DFT results

Ti4Au4Al3Tl (P-43m) was studied in GGA-PBEsol (remark: doubtful), where its static dielectric constant ε_0 equals 30.5.
Within GGA-PBEsol, cadmium metastannate (R3c) (remark: doubtful) is found to have a static dielectric constant ε_0 of 15.8.
CsRbPdSe2 (C2/m) was studied in GGA-PBEsol, where its static dielectric constant ε_0 equals 10.4.
Within GGA-PBEsol, Cd3Al2GaAs3Se3 (Cm) (remark: doubtful) is found to have a static dielectric constant ε_0 of 12.7.
Sr4ZnCdGe4O2S12 (P-4) was studied in GGA-PBEsol, where its static dielectric constant ε_0 equals 9.3.
Within GGA-PBEsol, CsRbH2Br3Cl (C2) is found to have a static dielectric constant ε_0 of 7.5.
Within GGA-PBEsol, zinc blende ZnTe (remark: doubtful) is found to have a static dielectric constant ε_0 of 11.4. Experiment gives ZnTe (F-43m) a static permittivity of 10.1.
Ga2SiO5 (Cmcm) was studied in r²SCAN, where its static dielectric constant ε_0 equals 28.3.
Within GGA-PBEsol, YInGa4N6 (Cm) is found to have a static dielectric constant ε_0 of 12.4.
Within GGA-PBEsol, In2Al3P2As3 (Imm2) (remark: doubtful) is found to have a static dielectric constant ε_0 of 13.1.
Al2B2P3Sb (R3m) was studied in GGA-PBEsol (remark: doubtful), where its static dielectric constant ε_0 equals 11.4.
YAl2InN4 (P2/m) was studied in GGA-PBEsol, where its static dielectric constant ε_0 equals 32.8.
Sc2VAsO8 (I-4m2) was studied in GGA-PBEsol, where its static dielectric constant ε_0 equals 15.2.
Within GGA-PBEsol, Y6MoO12 (R-3) is found to have a static dielectric constant ε_0 of 27.4.
SnPbSb2O4Cl2 (Amm2) was studied in GGA-PBEsol, where its static dielectric constant ε_0 equals 31.7.
Within GGA-PBEsol, half-Heusler TiIrAs (F-43m) (remark: doubtful) is found to have a static dielectric constant ε_0 of 26.0.
ordered MgS0.8Se0.2 (I4/mmm) was studied in GGA-PBEsol, where its static dielectric constant ε_0 equals 15.8.
KSeO4 (P-1) was studied in GGA-PBEsol, where its static dielectric constant ε_0 equals 5.9.
Li4SO (P4/mmm) was studied in GGA-PBEsol, where its static dielectric constant ε_0 equals 11.5.
NaIn2BiI6 (R3) was studied in GGA-PBEsol, where its static dielectric constant ε_0 equals 14.2.
Within GGA-PBEsol, Mg2ZnHgSe4 (Cm) (remark: doubtful) is found to have a static dielectric constant ε_0 of 10.9.
Within GGA-PBEsol, Ba2MgS2I2 (I4/mmm) is found to have a static dielectric constant ε_0 of 11.9.
Mg5Zn7Ge6O24 (P1) was studied in r²SCAN, where its static dielectric constant ε_0 equals 6.9.
Within GGA-PBEsol, V4Co4SiGe3 (P-43m) (remark: doubtful) is found to have a static dielectric constant ε_0 of 43.2.
KAuCl2 (C2/m) was studied in GGA-PBEsol, where its static dielectric constant ε_0 equals 3.8.
Within GGA-PBEsol, Al2CO (I-42d) is found to have a static dielectric constant ε_0 of 11.5.
Ca3PbGe2O8 (C2) was studied in GGA-PBEsol, where its static dielectric constant ε_0 equals 14.7.
Within GGA-PBEsol, ZnAl2SeTe3 (P1) is found to have a static dielectric constant ε_0 of 10.7.
Within GGA-PBEsol, AlGaTeSe4 (I-4) is found to have a static dielectric constant ε_0 of 17.8.
Within GGA-PBEsol, K4ICl3 (Pm-3m) is found to have a static dielectric constant ε_0 of 7.2.
In3Al3P2As4 (C222) was studied in r²SCAN+D3(BJ)-ATM, where its static dielectric constant ε_0 equals 11.8.
Within GGA-PBEsol, SrNiTeO6 (P312) (remark: doubtful) is found to have a static dielectric constant ε_0 of 10.7.